DFT results

compound & symmetry & system & functional & theoretical electronic band gap [eV] & measured \\
\hline
monoclinic ordered Sc₀.₂₅Al₀.₇₅N & Cm & +2% isotropic strain within the (100) plane & GGA-PBEsol & 3.22 & - \\
MgSnN2 & P3m1 & - & HSE & 0.63 & MgSnN2 (alloy, Fm-3m): band gap 2.3 eV \\
rhombohedral ScInO₃ & R3c & -1% isotropic strain within the (10-10) plane & RPBE & 2.55 & - \\
hexagonal ordered Ta₀.₅Nb₀.₅N & P-6 & -0.8% isotropic strain within the (0001) plane & GGA-PBEsol & 0.00 & - \\